According to PBE+D3(BJ), ZnSn3O4 [P4mm] has a formation energy from the elements of -1.26 eV per atom.

At the PBE level, NaYZr2O6 [Amm2] (at 6 GPa) shows a longest Na–X distance (X = first-shell neighbor) of 2.410 angstrom and a relative volume change of -4.390 %.

According to PET-MAD-S 1.6 (machine-learned potential), rock-salt ScN [Fm-3m] (-1.2% uniaxial strain along [110]) has an atomic volume of 11.1 Å³/atom. In experiments on unstrained ScN (Fm-3m), the volume is 11.39 Å³/atom (diffraction).

According to PBE, ordered ZnS₀.₅Se₀.₅ [P3m1] ((0001) in-plane biaxial strain of +3%) has an atomic volume of 22.8 Å³/atom.

According to PBE, DyNi4As2 [P42/mnm] has a formation energy from the elements of -0.63 eV per atom.

According to PBE+U, NaCr₇O₁₂ [Im3̄] has a magnetic moment of 0.95 Bohr magnetons per atom.

According to PBEsol, ordered Sn₀.₂₅Si₀.₇₅C [P3m1] has a lowest ω_opt(Γ) (< 0 if imaginary) of 111.1 1/cm.

At the PBE level, SiSn [R-3m] (remark: without LO-TO splitting) shows a top zone-centre optical mode of 435 1/cm.

According to GFN1-xTB (tight binding), ordered Ge₀.₇₅Si₀.₂₅ [P3m1] ((0001) in-plane biaxial strain of -1.5%) has an E_strain of 5.316 meV atom⁻¹ and an average in-plane stress (tensile positive) of -2.460 GPa.

At the PBE+D3(BJ) level, WMo₂VTe₈ [Pm] shows an atomic volume of 23.7 Å³/atom.

According to r2SCAN, PbCaHfZrO6 [F-43m] has a ρ of 7.293 g cm⁻³, an average nearest-neighbor distance of 2.222 angstrom, a lattice parameter a of 8.234 angstrom and a mean distance between the lead site and the 12 closest atoms of 2.911 angstrom.

According to PBEsol, KInOSe [Pmm2] has a formation energy from the elements of -1.07 eV per atom.

According to PBEsol, zinc silicon nitride [R3m] (remark: doubtful) has a static relative permittivity of 10.8.

According to PBEsol, Ge₂Si [P3m1] (-1.5% [112̄0] uniaxial strain) has a lattice parameter a of 3.958 angstrom, a c of 19.41 angstrom, a ρ of 4.414 g cm⁻³, an average nearest-neighbor distance of 2.405 angstrom, a shortest bond length from Si to its first coordination sphere of 2.386 angstrom and a longest Si–X distance (X = first-shell neighbor) of 2.418 angstrom.

At the PBE level, chalcopyrite copper gallium telluride [I4̄2d] (remark: without LO-TO splitting) shows a top zone-centre optical mode of 194 1/cm.

At the PBEsol level, MnFePtNi₉ [P4mm] (under +3% shear between [001] and [110]) shows a magnetic moment of 0.98 Bohr magnetons per atom.

According to PET-MAD-S 1.6 (machine-learned potential), WNbO₄ [Cmmm] ((001) in-plane biaxial strain of +3%) has an E_strain of 35.31 meV atom⁻¹ and an average in-plane stress (tensile positive) of 15.85 GPa.

At the MACE-MPA-0 (machine-learned potential) level, NiCu₂ [Immm] shows a formation energy from the elements of 0.03 eV per atom.

At the PET-OMat-S (machine-learned potential) level, HfTaCN [P3m1] shows a formation energy from the elements of -0.78 eV per atom.

According to SevenNet-l3i5+D3(BJ) (machine-learned potential), Al₃NP₂ [P3m1] ((0001) in-plane biaxial strain of -1.5%) has an E_strain of 3.667 meV atom⁻¹ and an average in-plane stress (tensile positive) of -2.423 GPa.

At the PBE level, Rb₃NiPb₄ [Pmmn] shows a magnetic moment of 0.00 Bohr magnetons per atom.

According to HSE06@PBE, a 2D slab of MgP₂SnS₆ has a calculated minimum direct energy gap of 3.159 eV.

At the rev-vdW-DF2 level, antimony triiodide [P6₃] (-3.6% [112̄0] uniaxial strain) shows an atomic volume of 40.4 Å³/atom. Experimentally, unstrained SbI3 (R-3) has a volume of 42.20 Å³/atom (diffraction).

According to SevenNet-0 (machine-learned potential), PbAl₂HfO₆ [R32] has a formation energy from the elements of -2.58 eV per atom.